| Formula | Symmetry | System | Functional | Calculated bandgap [eV] | measured |
|---|---|---|---|---|---|
| SrCaZrPbO6 | R3 | +0.8% uniaxial strain along [1-100] | GW (G0W0@PBEsol) | 3.63 | - |
| ZrTiC | Pmmn | - | SCAN+rVV10 | 0.00 | - |
| Mo4N3 | R-3m | - | DFT-HSE06 | 0.00 | - |
| GaAl3BAs5 | R3m | -0.75% biaxial strain in the (0001) plane | DFT-HSE06 | 0.94 | - |
| WSc2N4 | No. 70 | - | DFT-HSE06 | 1.73 | - |
| Al3InP4 | No. 25 | - | GLLB-SC | 2.64 | - |
| ZnIr2Hf | No. 225 | - | DFT-HSE06 | 0.00 | - |
| ZnCd2Se3 | No. 9 | - | DFT-HSE06 | 1.75 | ZnCd2Se3 (alloy, P63mc): band gap 1.99 eV (295 K, photoluminescence) |
| Mg3ZnO4 | P4/nmm | - | MVS | 3.70 | - |
| Al2GeSi | Cm | - | DFT-HSE06 | 0.00 | - |
| Ni5SbTe2 | No. 139 | at a pressure of 4 GPa | PBEsol+DMFT | 0.00 | - |
| 3R-WS2 | No. 160 | - | LMBJ | 1.25 | optical gap 2.07 eV (3R) |